* VAgAu4 in Pmmm: r2SCAN with spin–orbit coupling V orbital moment for magnetization along the c axis 0.035 Bohr magnetons, m_orb(V) for M ∥ b 0.005 Bohr magnetons
* I4/mmm Ba2PbO4(001)/R-3m GeSb2Te4(0001) heterostructure: r2SCAN+rVV10 with HSE06 band edges (remark: this method missed its lab check) conduction-band offset (Ba2PbO4 minus GeSb2Te4) 0.59 eV
* Mn6CoIr in Cmmm: r2SCAN meta-GGA bulk modulus 83.6 GPa
* FePtO2 in R-3m: r2SCAN meta-GGA Curie–Weiss θ -325 K
* Ca2AuZn in P21/m: r2SCAN meta-GGA zz component of the Au electric-field-gradient tensor in its principal axis system 13.4 ×10²¹ V/m², EFG asymmetry (Au) 0.93, Au NQCC (absolute value) 177 MHz, highest ν_NQR(Au) 101 MHz
* LaIrZn2Al in Imm2: r2SCAN meta-GGA Ir NQCC (absolute value) 232 MHz, highest ν_NQR(Ir) 124 MHz
* MoCoZn2 in P4mm: r2SCAN with spin–orbit coupling magnetocrystalline anisotropy constant 0.036 MJ/m³, magnetocrystalline anisotropy (MCA) 0.012 meV per magnetic atom
* Ba3NpRe2N8 in P-3m1: r2SCAN meta-GGA crystal binding energy relative to isolated atoms 5.62 eV/atom, theoretical density 7.54 g/cm^3
* Pbca ZnSb(010) on R-3m KNdTe2(0001): r2SCAN+rVV10 with HSE06 band edges (remark: 4f levels left out; this method missed its lab check) conduction-band offset (ZnSb minus KNdTe2) -1.66 eV
* Zr2NiRuSb2 in I-42d: r2SCAN with spin–orbit coupling (remark: The undoped crystal's own electrons and holes change the coefficient by 10 μV/K or more up to 10¹⁸ per cm³ at 600 K and up to 10¹⁹ at 900 K, and the second set's often at heavier doping and lower temperature too. Those values, of which some even have their sign reversed, hang on the gap, and on giving electrons and holes the same relaxation time. HSE06 gives these bands a gap of 0.83 eV) undoped Seebeck coefficient α at 600 K (scattering rate ∝ DOS) -3 μV K⁻¹
* Y3Mg3IrCuAu in P-6, Mössbauer hyperfine parameters of 197Au: r2SCAN meta-GGA quadrupolar splitting for Au 1.62 mm/s, zz component of the Au electric-field-gradient tensor in its principal axis system 15.3 ×10²¹ V/m², EFG asymmetry (Au) 0.00
* LiTlNd2Mo4O16 in C2/c, Nb_{Mo}, 8f position, fractional coordinates 0.02, 0.06, 0.09, synthesis conditions most favouring the defect: r2SCAN with HSE06 band edges (remark: further charges may be stable) E_f(q = 0, E_F = E_VBM) 1.33 eV, E_f(q = -1, E_F = E_VBM) 2.48 eV
* BaCu2GeS4 in P3121, single point on the r2SCAN geometry: G0W0 from r2SCAN calculated band gap E_g 2.4 eV [observed: band gap = 2.49 eV (UV-vis diffuse reflectance)]
* IrPd3Al4 in P4/mmm, Mössbauer hyperfine parameters of 193Ir: r2SCAN meta-GGA quadrupolar splitting for Ir 0.27 mm/s, zz component of the Ir electric-field-gradient tensor in its principal axis system 1.74 ×10²¹ V/m², EFG asymmetry (Ir) 0.00
* Gd4TiO4Se4 in C2/m: r2SCAN shifted to the HSE06 gap α at 589 nm (direct transitions only) 10 per μm
* Ba2IrGa2 in R-3m: r2SCAN+rVV10 zz component of the Ba electric-field-gradient tensor in its principal axis system -3.53 ×10²¹ V/m², Ba NQCC (absolute value) 20.1 MHz, highest ν_NQR(Ba) 10.1 MHz, zz component of the Ir electric-field-gradient tensor in its principal axis system 11.0 ×10²¹ V/m², EFG asymmetry (Ir) 0.00
* NiAu4Zn2 in I4/mmm: r2SCAN meta-GGA Au NQCC (absolute value) 280 MHz, highest ν_NQR(Au) 159 MHz
* ScIr2Ga4 in R-3m: r2SCAN meta-GGA Ir NQCC (absolute value) 204 MHz, highest ν_NQR(Ir) 102 MHz
* LaYGaGe in Amm2: r2SCAN meta-GGA Ge NQCC (absolute value) 23.3 MHz, highest ν_NQR(Ge) 3.58 MHz
* Sm3Ir in Pnma: r2SCAN meta-GGA zz component of the Ir electric-field-gradient tensor in its principal axis system 21.1 ×10²¹ V/m², EFG asymmetry (Ir) 0.64, Ir NQCC (absolute value) 416 MHz, highest ν_NQR(Ir) 222 MHz
* BiRhIrO6 in P42nm: r2SCAN meta-GGA zz component of the Ir electric-field-gradient tensor in its principal axis system -14.7 ×10²¹ V/m², EFG asymmetry (Ir) 0.70, Ir NQCC (absolute value) 290 MHz, highest ν_NQR(Ir) 156 MHz
* Au(111) on LiF(001) (rock salt structure): r2SCAN+rVV10 metal–substrate distance 2.98 Å
* BaRh2Ge4S6 in Pbca, O on S's site, site 8c at 0.01 0.11 0.96: HSE06 hybrid DFT trap level E_t − E_v (0/-2) 1.53 eV, trap depth E_c − E_t (0/-2) 0.53 eV
* BaCr(AsO4)2 in C2/m: r2SCAN with spin–orbit coupling magnetocrystalline anisotropy constant 0.088 MJ/m³, magnetocrystalline anisotropy (MCA) 0.094 meV per magnetic atom
* ordered W0.75Mo0.25Te1.5Se0.5 in P3m1, valence-band holes: HSE06 with spin–orbit coupling Seebeck coefficient at 600 K and a carrier concentration of 1e+18 cm⁻³ 9 μV K⁻¹
* Rb3EuV2O8 in P-3m1: r2SCAN meta-GGA average Bader volume per Rb atom 25.7 Å3, average Bader volume per Eu atom 15.2 Å3, average Bader volume per V atom 7.5 Å3, average Bader volume per O atom 17.8 Å3
* LaMnAlGe2 in I-4m2: r2SCAN with spin–orbit coupling Mn orbital moment for magnetization along the c axis 0.021 Bohr magnetons, Ge orbital moment for magnetization along the c axis 0.002 Bohr magnetons, orbital moment μ_L of Mn for spins parallel to the a axis 0.021 Bohr magnetons, orbital moment μ_L of Ge for spins parallel to the a axis 0.001 Bohr magnetons
* Ag2CdO4 in I41/a, Cd_{i}, Δμ from equilibrium with the host's decomposition products: r2SCAN with HSE06 band edges (remark: further charges may be stable) E_f(q = +2, E_F = E_VBM) 0.28 eV
* CeCoFe2O6 in Pnn2: r2SCAN meta-GGA spin-wave stiffness constant D 647 meV Å², exchange stiffness constant 6.5 pJ/m
* Hf2Co2Ga in Immm: r2SCAN meta-GGA spin-wave stiffness constant D 629 meV Å², exchange stiffness constant 5.0 pJ/m
* MgCoMn3O8 in Cm: r2SCAN+U m* of holes at 16° from the a-axis 1.1 m_0, effective mass of holes in the b direction 2.3 m_0, m_h* (16° from c*) 2.4 m_0
* LaAsS in Pnma: HSE06 with spin–orbit coupling undoped Seebeck coefficient α at 300 K (scattering rate ∝ DOS) -31 μV K⁻¹, undoped Seebeck coefficient α at 600 K (scattering rate ∝ DOS) -26 μV K⁻¹, undoped Seebeck coefficient α at 900 K (scattering rate ∝ DOS) -13 μV K⁻¹